Calculated properties

When Mg2Mn2N (space group Cmmm) is calculated with DFT (PBE), the lattice constant a is 6.151 Å, the lattice constant b is 6.166 Å and the lattice constant c is 3.751 Å.

We ran DFT (PBE) on Li2HfWO6 (space group C2) and found that its lattice constant a is 5.120 Å, its lattice constant b is 9.790 Å, its lattice constant c is 5.130 Å, its density is 6.222 g/cm³, its mean distance to the nearest neighbour is 1.979 Å and its mean distance from W to its 6 nearest neighbours is 1.946 Å.

We ran DFT (PBEsol) on TiSi3O8 (space group C2) and found that its lattice constant a is 7.464 Å, its lattice constant b is 7.496 Å, its lattice constant c is 7.427 Å, its density is 2.079 g/cm³, its mean distance to the nearest neighbour is 1.634 Å and its mean distance from Ti to its 4 nearest neighbours is 1.798 Å.

When indium replacing germanium (site 2 of 3) in ordered Ge1.5Si1.5N4 (space group Pm) (1 in 6) is calculated with r2SCAN meta-GGA, the lattice constant a is 7.796 Å, the lattice constant b is 3.022 Å, the lattice constant c is 7.946 Å, the mean distance from the doped site to its 4 nearest neighbours is 2.020 Å and the change in volume per atom is 3.404 %.

We ran rev-vdW-DF2 on ordered Sn0.25Ge0.75S (space group Pm) and found that its lattice constant a is 4.307 Å, its lattice constant b is 3.765 Å and its lattice constant c is 10.78 Å.

When Re3Ir (space group I4/mmm) is calculated with DFT (PBEsol), the lattice constant a is 3.861 Å, the lattice constant c is 7.725 Å, the density is 21.66 g/cm³, the mean distance to the nearest neighbour is 2.730 Å and the shortest distance between two atoms is 2.730 Å.

We ran DFT (PBE) on zinc-blende CdSe (space group F-43m) and found that its lattice constant a is 6.202 Å, its density is 5.329 g/cm³, its mean distance to the nearest neighbour is 2.686 Å and its shortest distance between two atoms is 2.686 Å. In the lab, it shows a = 6.05 Å (cubic, 300 K) and a density of 5.655 g/cm³ (zincblende, 300 K).

When La3FeO6 (space group R3) is calculated with DFT (PBEsol), the lattice constant a is 5.926 Å and the lattice constant c is 14.55 Å.

We ran DFT (PBEsol) on Li2SbNbO6 (space group Amm2) and found that its lattice constant a is 5.653 Å, its lattice constant b is 6.657 Å, its lattice constant c is 7.554 Å, its density is 3.792 g/cm³, its mean distance to the nearest neighbour is 1.901 Å and its shortest distance between two atoms is 1.776 Å.

When tin replacing tantalum in Cu2AgTaSe4 (space group P-42m) (1 in 4) is calculated with DFT (PBEsol), the lattice constant a is 5.643 Å, the lattice constant c is 6.034 Å, the mean distance from the doped site to its 4 nearest neighbours is 2.582 Å and the change in volume per atom is 0.120 %.

When MnP (manganese monophosphide) (space group Pnma) is calculated with DFT-LDA, the lattice constant a is 5.221 Å, the lattice constant b is 2.888 Å, the lattice constant c is 5.786 Å, the density is 6.541 g/cm³, the mean distance to the nearest neighbour is 2.225 Å and the shortest distance between two atoms is 2.225 Å. As measured, it has a = 5.251, b = 3.167, c = 5.91 Å (single crystal, 298 K, single-crystal X-ray diffraction, on the paper's own axes) and a density of 5.706 g/cm³ (X-ray).

We ran DFT (PBEsol) on hydrogen replacing oxygen (next to 2 Ti) in orthorhombic barium metatitanate (8.33% H) and found that its lattice constant a is 4.015 Å, its lattice constant b is 5.615 Å, its lattice constant c is 5.615 Å, its mean distance from the doped site to its 2 nearest neighbours is 2.114 Å and its change in volume per atom is -1.017 %.